Task: estimate the SevenNet-l3i5 (machine-learned potential) result for MgCd2Zn2HgO6 (Cm).
Answer: volume 14.8 A^3/atom

Task: estimate the SevenNet-l3i5 (machine-learned potential) result for α-tellurium(IV) oxide.
Answer: volume 15.7 A^3/atom
In experiments on it, the volume is 14.70 Å³/atom (diffraction).

Q: What does DFT-PBEsol give for Cd2SSe (P-4m2) (+1.5% biaxial strain in the (001) plane)?
A: The ΔE vs. the undeformed cell is 1.455 meV atom⁻¹ and the average in-plane normal stress (+ tensile, − compressive) is 0.662 GPa.

Task: estimate the DFT-PBEsol result for Ru2CoCu (Pmmm) (+3% biaxial (001) strain at constant perpendicular cell length) (remark: doubtful).
Answer: mean density of states in a window of roughly ±0.2 eV centred on E_F 1.468 states/eV per atom, Fermi-surface average of v_F 2.797 10⁵ m/s, ΔE vs. the undeformed cell 37.33 meV atom⁻¹ and average in-plane normal stress (+ tensile, − compressive) 15.34 GPa

Task: estimate the GFN1-xTB (tight binding) result for WMoS2Se2 (Pm) (-1.5% isotropic strain within the (001) plane).
Answer: calculated minimum direct band gap 1.499 eV
Experimentally, WMoS2Se2 (alloy, P63/mmc) has an optical gap of 1.74 eV (nanostructure, UV-Vis absorbance).

Task: estimate the DFT-PBEsol result for ordered Cd0.75Hg0.25Te (Cm) (+1% isotropic strain within the (100) plane).
Answer: ΔE vs. the undeformed cell 1.357 meV atom⁻¹ and average in-plane normal stress (+ tensile, − compressive) 0.706 GPa

Task: estimate the DFT-PBE result for rock-salt TaC (Fm-3m).
Answer: volume 11.2 A^3/atom
Experimentally, it has a volume of 11.04 Å³/atom (diffraction).

Q: What does PBE+D3(BJ) give for Mg2AsCl (R3m)?
A: The volume is 25.5 A^3/atom.

Task: estimate the DFT-PBE result for ordered Zr0.5Ti0.5Si2 (F222) (+1.6% isotropic strain within the (001) plane).
Answer: distance from Si to its farthest first-shell neighbor 3.347 angstrom and strain perpendicular to the (001) plane -0.551 %

Task: estimate the PET-OMAD-S (machine-learned potential) result for Ta3VO10 (Amm2) (remark: without LO-TO splitting).
Answer: highest Γ-point phonon frequency 1009 cm⁻¹

Q: What does DFT-PBEsol give for InGaAs2 (R-3m)?
A: The mean density of states in a window of roughly ±0.2 eV centred on E_F is 0.541 states/eV per atom and the Fermi-surface average of v_F is 8.021 10⁵ m/s.

Q: What does DFT-PBEsol give for SiSn (R3m) (+3.6% shear strain between [1-100] and [11-20])?
A: The mean density of states in a window of roughly ±0.2 eV centred on E_F is 0.105 states/eV per atom and the shear component of the stress tensor is 1.016 GPa.

Task: estimate the DFT (LDA) result for AuCuCoSn (P3m1).
Answer: volume 16.1 A^3/atom

Task: estimate the DFT-PBEsol result for TeSe3 (Fmmm) (remark: doubtful: it relaxed to a cell whose proportions differ from the given one's by over 8%).
Answer: formation enthalpy 0.08 eV per atom

Task: estimate the RPBE result for ordered Zr0.5Ti0.5Se2 (P-4m2) (remark: doubtful: the gap is so narrow that the bands may be crossed or inverted).
Answer: calculated minimum direct band gap 0.134 eV

Task: estimate the MACE-MPA-0 (machine-learned potential) result for matlockite-type SrFBr (P4/nmm) (remark: doubtful: it relaxed to a cell whose proportions differ from the given one's by over 8%).
Answer: volume 23.5 A^3/atom

Task: estimate the DFT-PBE result for CuGaO2 (Cmc21) (+0.75% biaxial strain in the (001) plane).
Answer: mean density of states in a window of roughly ±0.2 eV centred on E_F 0.365 states/eV per atom

Task: estimate the DFT-PBEsol result for MgTaO3 (Pm-3m).
Answer: calculated band gap 0.00 eV

Task: estimate the DFT-PBEsol result for monoclinic ZrO2 (P21/c).
Answer: electron effective mass 1.40 mₑ

Q: What does DFT-PBE give for NiCdZn2 (P4/mmm)?
A: The calculated density is 8.159 g cm⁻³, the mean nearest-neighbor separation is 2.613 angstrom, the cell parameter a is 2.919 angstrom, the c-axis lattice parameter is 7.210 angstrom and the mean bond length between the Cd site and its 12 nearest neighbours is 2.972 angstrom.

Task: estimate the DFT-r2SCAN result for Pd4AuAgSn4 (Pm) (+4.5% [100]/[010] shear strain).
Answer: mean nearest-neighbor separation 2.705 angstrom, minimum first-shell distance around Sn 2.629 angstrom and distance from Sn to its farthest first-shell neighbor 3.123 angstrom

Q: What does PW91 give for cubic Ba2BiTaO6 (Fm-3m) (remark: doubtful: it includes the strain energy of another functional's geometry)?
A: The energy relative to the C2/m phase is 16.82 meV atom⁻¹.

Task: estimate the PET-OMat-S (machine-learned potential) result for RuSiS4 (Cmmm).
Answer: volume 17.4 A^3/atom

Q: What does SevenNet-0+D3(BJ) (machine-learned potential) give for Ba2ZrTiO6 (P4/mmm) (+3% biaxial (110) strain at constant perpendicular cell length)?
A: The ΔE vs. the undeformed cell is 28.22 meV atom⁻¹ and the average in-plane normal stress (+ tensile, − compressive) is 9.961 GPa.